BN (P-6m2), atomically thin sheet, layer number N = 1 | vdW-DF-cx | E$_{form}$: -1.3 eV/atom
Te$_{4}$Se$_{5}$ (P1) | PBE (remark: doubtful: it includes the strain energy of another functional's geometry) | E$_{form}$: 0.0 eV/atom
ordered FeSn$_{0.5}$Si$_{0.5}$ (P-6m2) | PET-OMat-S (machine-learned potential) | E$_{form}$: -0.1 eV/atom
ordered MgSe$_{0.5}$Te$_{0.5}$ (Pmn2$_{1}$) | PET-MAD-S 1.6 (machine-learned potential) | E$_{form}$: -1.3 eV/atom
alpha-PbO | rev-vdW-DF2 | E$_{form}$: -1.2 eV/atom; vs experiment: formation enthalpy = -219 kJ/mol (litharge (red), 298.15 K)
ordered Mo$_{0.75}$W$_{0.25}$O$_{2}$ (P-6m2) | revPBE (remark: doubtful: it includes the strain energy of another functional's geometry) | E$_{form}$: -1.9 eV/atom
TaW (Cmmm) | PBEsol (remark: doubtful: it includes the strain energy of another functional's geometry) | E$_{form}$: -0.1 eV/atom
orthorhombic GeS (Pnma), sheet, 1 layer | rev-vdW-DF2 | E$_{form}$: -0.3 eV/atom
H$_{4}$SnN$_{2}$F$_{2}$ (C2/m), atomically thin sheet, layer number N = 1 | vdW-DF-C09 (remark: doubtful: it includes the strain energy of another functional's geometry) | E$_{form}$: -1.0 eV/atom
TaVNb$_{2}$O$_{10}$ (tantalum vanadium niobium oxide) (Pm) | PBE | E$_{form}$: -2.6 eV/atom
tetragonal perovskite HfSrO$_{3}$ | PBEsol | E$_{form}$: -3.5 eV/atom; vs experiment: HfSrO3 (Pnma): formation enthalpy = -3.697 eV/atom (298 K, Kubaschewski's thermochemical tables)
Ba$_{3}$In$_{2}$Sb$_{4}$ (barium indium antimonide) (C2/m) | PBE | E$_{form}$: -0.7 eV/atom
TaMnGe4 (C2/m) | LDA | E$_{form}$: -0.1 eV/atom
FeCuOSe (P3m1) | PBE (remark: not the ground state) | E$_{form}$: -0.4 eV/atom
In$_{2}$CdSe$_{3}$S (P1) | r2SCAN | E$_{form}$: -0.7 eV/atom
tetragonal LaC2 (I4/mmm) | r2SCAN | E$_{form}$: -0.4 eV/atom; vs experiment: formation enthalpy = -17 kcal/mol (298 K)